Computed values

| compound | symmetry | system | theory | result | observed |
|---|---|---|---|---|---|
| SrBiVO5 | P-1 | - | r2SCAN | shear modulus 27 GPa; Young's modulus 66 GPa | - |
| Na3Ti8O16 | Pm, monoclinic | - | r2SCAN+DMFT at 600 K with no U on the anions, paramagnetic, from the conductivity under 0.5 eV | plasma energy of the conductivity under 0.5 eV by DMFT 1.46 eV | - |
| AgZnGaS3 | Cm, monoclinic | - | r2SCAN | net moment 0.00 μB per atom | - |
| Sc2PdGe | P2_1/m, monoclinic | - | r2SCAN | net moment 0.00 μB per atom | - |
| phoenicochroite (Pb2CrO5) | - | - | HSE06 | calculated least direct gap 3.30 eV; density 6.77 g/cm³; energy above competing phases -28 meV/atom | density = 7.073 g/cm³ (phoenicochroite, from unit cell, X-ray) |
| LuTa7O19 | P-6c2 | (10-11) surface | r2SCAN | surface energy 1.41 J/m² | - |
| calcite-type ScBO3 | R-3c, rhombohedral | - | GW (G0W0 from r2SCAN) | calculated band gap 7.60 eV | - |
| Y3As2Te | Immm, orthorhombic | - | r2SCAN | energy of formation -1.77 eV per atom | - |
| NaGaS2 | I-42d, tetragonal | - | HSE06 | calculated least direct gap 3.81 eV; calculated band gap with spin-orbit coupling 3.80 eV; density 2.81 g/cm³; energy above competing phases -38 meV/atom | - |
| Ba2CdGe3 | C2/m, monoclinic | - | r2SCAN | bulk modulus 43 GPa | - |
| Ni4InSb | Cmcm, orthorhombic | - | Eliashberg theory (on r2SCAN's linear response, with PBEsol's spin-orbit correction) | Sommerfeld coefficient γ in r2SCAN, with any correction for spin-orbit coupling 10.37 mJ/(mol K²); superconducting temperature by anisotropic Eliashberg theory in r2SCAN, with any correction for spin-orbit coupling 0.0 K; electron-phonon coupling λ 0.21; superconducting temperature by isotropic Eliashberg theory 0.0 K; product of λ and the phonons' mean square energy in r2SCAN, with any correction for spin-orbit coupling 77 meV²; logarithmic mean energy of the phonons that couple in r2SCAN, with any correction for spin-orbit coupling 16.6 meV | - |
| Th3P4-type Nd3S4 | - | - | r2SCAN, Reuss's bound at 300 K | Reuss bulk modulus at 300 K by r2SCAN 76.6 GPa | - |
| Li3AuO3 | P4_2/mnm, tetragonal | - | DD-RSH-CAM with spin-orbit coupling | calculated excess of the least direct gap over the band gap by DD-RSH-CAM 0.18 eV | - |
| CaRh2O4(302) slab | Pnma, orthorhombic | - | r2SCAN | surface energy 1.85 J/m² | - |
| Sm4N2S3 | C2/m | - | r2SCAN | density 5.87 g/cm³; energy above competing phases -28 meV/atom | - |
| orthorhombic ZnSiN2 | Pna2_1, orthorhombic | - | an optimally tuned hybrid (PBE-based, with a spin-orbit correction) | calculated excess of the least direct gap over the band gap, by the optimally tuned hybrid 0.30 eV | - |
| zincblende BePo | F-43m, cubic | - | Boltzmann equation in r2SCAN+rVV10 | share of the lattice thermal conductivity that is tunnelling between modes at 300 K by the Boltzmann equation in r2SCAN 0.00 %; ratio of the best direction's lattice thermal conductivity to the worst's at 300 K by the Boltzmann equation in r2SCAN 1.00; lattice thermal conductivity in its worst direction at 300 K by the Boltzmann equation in r2SCAN 53.77 W/(m K); mean width of the phonons, as a share of their frequency, at 300 K by the Boltzmann equation in r2SCAN 0.50 %; mean lattice thermal conductivity in r2SCAN with dispersion forces at 300 K 53.77 W/(m K) | - |
| Ho3Cu4Ge4 | Immm, orthorhombic | - | r2SCAN | density 9.13 g/cm³; energy above competing phases -30 meV/atom; states at Fermi level 0.19 per eV per atom | - |
| Cu2NiO3 | Pmmn | - | r2SCAN+U | free path beyond which half of the heat is carried at 300 K by the Boltzmann equation in r2SCAN+U 104.4 nm; share of the heat-carrying phonons' scattering that is by four-phonon collisions at 300 K by the Boltzmann equation in r2SCAN+U 5.7 % | - |
| La2TiO5 | Pnma | - | an optimally tuned hybrid (PBE-based) | tuned share of exact exchange at short range 23.9 %; spread of the Wannier function that it's tuned on 1.53 Å² | - |
| Ca3Al3TaSi2O14(10-10) slab | P321, trigonal | - | r2SCAN | surface energy 1.13 J/m² | - |
| kesterite Ag2ZnSiS4 | - | - | r2SCAN+rVV10 | bulk modulus 72 GPa | - |
| Cu2InAlSe2S2 | P1, triclinic | - | r2SCAN+rVV10 | density 4.84 g/cm³; energy above competing phases 41 meV/atom; cohesive energy 3.99 eV/atom | - |
| SrCu2Sb2 | P4/nmm, tetragonal | - | r2SCAN | calculated band gap 0.00 eV | band gap = 0 eV (a metal, no gap) |